Simulation summary

crystal & symmetry & case & theory & remark & result & measured \\
\hline
Pt$_2$TaTe$_6$ & C2/m, monoclinic & external pressure of 3 GPa & LDA & - & volume per atom 24.3 Å³/atom & - \\
In2GaAlAs4 & Pm & - & PBEsol & - & mean distance d$_{avg}$ of the 4 nearest atoms from the As site 2.546 Å & - \\
rutile (titanium(IV) oxide) & - & external pressure of 4.5 GPa & PBE & - & lowest q = 0 optical phonon frequency ν$_{opt}$ (minus sign if imaginary) 60.80 cm^-1; ε$_∞$ (isotropic average) 7.906; directionally averaged long-wavelength refractive index 2.812 & TiO2 (P42/mnm) at ambient pressure: electronic permittivity = 6.34 (average over crystal directions); TiO2 (rutile, P42/mnm) at ambient pressure: refractive index = 2.71 (average) \\
Li$_3$AgH$_8$N$_4$ & I$\bar{4}$, tetragonal & -3% equibiaxial strain in (001) & HSE06@PBE & - & theoretical E$_g$^dir 3.591 eV & - \\
ZrHf & R$\bar{3}$m, rhombohedral & - & PET-OMat-S (machine-learned potential) & - & G$_{VRH}$ 33.86 GPa; Young's modulus E in the Hill approximation 89.96 GPa; energy difference ΔE with respect to the P$\bar{6}$m2 phase 57.27 meV/atom; ν (Hill average) 0.328; longitudinal sound velocity v$_l$ (polycrystalline) 3.673 km/s; transverse sound velocity v$_t$ of the polycrystalline aggregate 1.857 km/s & - \\
Ni$_5$Pt$_4$Fe$_2$Mn & Pmm2, orthorhombic & - & LDA & - & net magnetic moment μ 1.13 Bohr magnetons per atom & - \\
Ta2NbPSe10 & Pmm2 & - & HSE06 & - & theoretical bandgap 0.00 eV & - \\
BaCaTi2O6 & P4/mmm & +1.5% biaxial strain in the (001) plane & rigid-ion Morse (force field) & - & E$_{strain}$ 4.222 meV/atom; ⟨σ$_∥$⟩ (tension positive) 3.603 GPa & - \\
Zr$_3$HfO$_8$ & P$\bar{4}$m2, tetragonal & -1.5% equibiaxial strain in (001) & PBEsol & - & lattice parameter along the a axis 3.524 Å; c 10.40 Å; D$_{calc}$ 7.456 g/cm³; average nearest-neighbour interatomic distance 2.057 Å; shortest O–X distance (X in the first shell) 2.049 Å; longest O bond length in the first coordination shell 2.061 Å & - \\
Ti2NbCAs2 & P3m1 & - & SevenNet-l3i5 (machine-learned potential) & - & B$_0$ 145 GPa & - \\
SnSi$_2$CGe$_2$ & Imm2, orthorhombic & +4.5% shear, axes [001] and [100] & PBEsol & - & theoretical bandgap 0.00 eV & - \\
NiCo$_4$Fe$_5$ & R$\bar{3}$m, rhombohedral & +1.5% equibiaxial strain in (0001) & MACE-MPA-0 (machine-learned potential) & - & E$_{strain}$ 6.899 meV/atom; ⟨σ$_∥$⟩ (tension positive) 6.168 GPa & - \\
YAl2N3 & Cmc21 & +2% uniaxial strain along [010], other dimensions held & HSE06@PBE & - & theoretical E$_g$^dir 3.714 eV & - \\
Ti$_3$HfO$_8$ & Pm, monoclinic & - & PBE & - & formation enthalpy -3.11 eV atom⁻¹ & - \\
InAuBaAs$_2$ & P3m1, trigonal & -1.5% axial strain in the [0001] direction & rev-vdW-DF2 & - & E$_{strain}$ 1.129 meV/atom; σ$_{uniaxial}$ (tensile > 0) -0.852 GPa & - \\
InAl$_3$N$_2$As$_2$ & P3m1, trigonal & P3m1-ordered, unlike-pair fraction 6% & revPBE+D3(BJ) & doubtful: it includes the strain energy of another functional's geometry & total energy minus that of the P3m1 configuration in which 22% of pairs are unlike 44.85 meV/atom & - \\
AuCd3 & Pm-3m & - & PBEsol & - & formation enthalpy -0.09 eV atom⁻¹ & - \\
WMoO6 & Amm2 & - & RPBE & - & m$_e$* 0.48 m_0 & - \\
SnZnPt$_2$ & F$\bar{4}$3m, cubic & external pressure of 16 GPa & PBEsol & - & lattice parameter along the a axis 6.220 Å; D$_{calc}$ 15.85 g/cm³; average nearest-neighbour interatomic distance 2.693 Å; shortest Sn–X distance (X in the first shell) 2.693 Å; longest Sn bond length in the first coordination shell 2.693 Å; change in cell volume -7.733 % & - \\
spinel cobalt rhodium oxide & - & -0.75% equibiaxial strain in (001) & PBE & - & volume per atom 11.1 Å³/atom & - \\
MoRe6Co & P-6m2 & +3% biaxial strain in the (11-20) plane & PBE & doubtful: the average over energy may be far from the value at the Fermi level itself, and can even change the other way & density of states within about 0.2 eV of the Fermi energy 0.931 states/eV per atom & - \\
PtP$_2$ (platinum diphosphide) & Pa$\bar{3}$, cubic & keeping the PtAs$_2$ lattice & LDA & - & m$_e$* 0.14 m_0 & - \\
TlCdAg$_2$ & Pmm2, orthorhombic & - & PBE & - & lattice parameter along the a axis 3.281 Å; lattice constant b 4.861 Å; c 5.373 Å; D$_{calc}$ 10.32 g/cm³; average nearest-neighbour interatomic distance 3.006 Å; shortest Cd–X distance (X in the first shell) 2.978 Å & - \\
Mo$_4$S$_3$Se$_5$ & P3m1, trigonal & +1.6% equibiaxial strain in (0001) & GFN1-xTB (tight binding) & doubtful: it relaxed to a cell whose proportions differ from the given one's by over 8% & E$_{strain}$ 4.952 meV/atom; ⟨σ$_∥$⟩ (tension positive) 2.496 GPa & - \\